DFT results

With DFT-r2SCAN, we obtain for La6As2SbBi3 (C2/m) a distance from lanthanum to the closest atom in its first coordination shell of 3.128 Å and a maximum first-shell bond length around lanthanum of 3.335 Å.
With DFT-r2SCAN, we obtain for As1 Ba1 Ga1 Rh2 (I4mm) ((100) biaxial strain, ε = +0.5%) (remark: without LO-TO splitting) an ω_max(Γ) of 261 cm-1.
Calculations on Ge6 S2 Se1 Te3 (Cm) with DFT-HSE06 (remark: doubtful: it relaxed to a cell whose proportions differ from the given one's by over 8%) yield a heat of formation of -0.1 eV/atom.
With DFT-HSE06, we obtain for BaLiBSe3 (C2/m) (at 6 GPa) a volume of 22 Å^3/atom.
Calculations on MgRuIn (Pmmm) with PET-OMat-S (machine-learned potential) (remark: without LO-TO splitting) yield an ω_max(Γ) of 296 cm-1.
Calculations on In2PbBr2I2 (C2/m) with DFT-r2SCAN yield a polycrystalline shear wave velocity of 1.034 km/s and a Debye temperature Θ_D from the average sound velocity of 101.8 K.
With DFT-HSE06, we obtain for As2 Ca1 Ni1 V1 (I4̄m2) (remark: doubtful: it includes the strain energy of another functional's geometry) a heat of formation of -0.8 eV/atom.
With WC, we obtain for Al3 Ni1 Ru2 (P4/mmm) a density of electronic states g(E) within roughly 0.4 eV on either side of the Fermi level of 0.585 states/eV per atom.
Calculations on Cd4HgTe5 (R3m) with PET-MAD-S 1.6+D3(BJ) (machine-learned potential) yield an elastic tensor component C44 of 9.15 GPa, a Poisson's ratio (Hill) of 0.379, a polycrystalline P-wave velocity of 2.963 km/s, a polycrystalline shear wave velocity of 1.309 km/s and a Debye temperature Θ_D from the average sound velocity of 135.0 K.
With MS-PBEl, we obtain for As1 F6 K2 Tl1 (R3) an electron effective mass of 0.92 m₀.
Calculations on ordered AuSn₀.₇₅Ge₀.₂₅As (P1) with SevenNet-l3i5 (machine-learned potential) yield a heat of formation of -0.1 eV/atom.
Calculations on Pt2ZnGa2 (P-3m1) with DFT-PBEsol yield a heat of formation of -0.6 eV/atom.
With SG4, we obtain for Pd1 Pt1 Ti1 (P4/nmm) a volume of 15 Å^3/atom.
Calculations on Ba4Tl3InBiAs3 (Cm) with DFT-PBEsol yield a bulk modulus B of 34 GPa.
With HISS, we obtain for Ag1 In1 Ta1 Zn1 (P4mm) a volume of 17 Å^3/atom.
With rVV10, we obtain for N2 P1 Tl1 (Fd3̄m) (remark: doubtful) a hole conductivity effective mass (directional harmonic mean) of 0.775 m₀.
Calculations on Mg4 Rb1 Sb3 (P4/mmm) (at 2 GPa) with DFT-PBEsol yield a calculated smallest direct gap of 0.710 eV.
Calculations on Bi1 Co1 S1 (Pmn2₁) ((010) biaxial strain, ε = +1.5%) with DFT-PBEsol yield a lowest zone-center optical phonon frequency (negative if imaginary) of 82.32 cm-1.
With DFT (LDA), we obtain for Fe1 Mn2 Sn3 (Cmmm) a density of electronic states g(E) within roughly 0.2 eV on either side of the Fermi level of 0.548 states/eV per atom, a spin polarization near E_F of -33.78 % and a largest local magnetic moment (spin contribution) of 1.978 Bohr magnetons.
Calculations on Au4AgIn (C2/m) (+0.8% uniaxial strain along [001]) with SCAN yield a density of electronic states g(E) within roughly 0.2 eV on either side of the Fermi level of 0.303 states/eV per atom.
Calculations on MgHg4SeTe4 (R3m) with GAM yield a lowest zone-center optical phonon frequency (negative if imaginary) of 16.07 cm-1.
Calculations on Al5 As3 In1 P3 (P3m1) with WC yield a hole conductivity effective mass (directional harmonic mean) of 0.270 m₀.
Calculations on ordered In₀.₂Al₀.₈Sb (R3m) with PET-OMat-S (machine-learned potential) (remark: without LO-TO splitting) yield an ω_max(Γ) of 315 cm-1.
Calculations on Cd3 S4 Sr1 (P4/mmm) with DFT (LDA) yield a volume of 21 Å^3/atom.
With DFT-PBEsol, we obtain for Cu2ZnSnS2Te2 (Fmm2) a G_H of 24.20 GPa, a Young's modulus E in the Hill approximation of 64.43 GPa, a maximum zone-centre phonon frequency ω_max of the modelled cell of 280.8 cm-1, a Poisson's ratio (Hill) of 0.331, a polycrystalline P-wave velocity of 4.142 km/s and a polycrystalline shear wave velocity of 2.082 km/s.
Calculations on cassiterite (SnO₂) ([110] axis strained uniaxially by +1.6%) with DFT-PBEsol yield a volume of 12 Å^3/atom. In experiments on unstrained SnO2 (P42/mnm), the volume is 11.97 Å³/atom (diffraction).
Calculations on Ac1 Na2 S2 Te2 Y1 (P2/m) with DFT-PBEsol (remark: doubtful) yield an electron effective mass of 0.44 m₀.
Calculations on Al1 B4 Mg1 (Immm) with MVS yield a density of electronic states g(E) within roughly 0.2 eV on either side of the Fermi level of 0.120 states/eV per atom.
With DFT-PBEsol, we obtain for Ba4Zn3HgAs4 (P1) a volume of 28 Å^3/atom.
Calculations on Sn4 Te5 Zn1 (I4) with HISS yield a density of electronic states g(E) within roughly 0.2 eV on either side of the Fermi level of 0.065 states/eV per atom.
With SevenNet-l3i5 (machine-learned potential), we obtain for Br2 F4 Rb2 S1 (I4/mmm) a volume of 27 Å^3/atom.
With PBEsol+D3(BJ), we obtain for F (C2/m) (at 1.5 GPa) a volume of 12 Å^3/atom.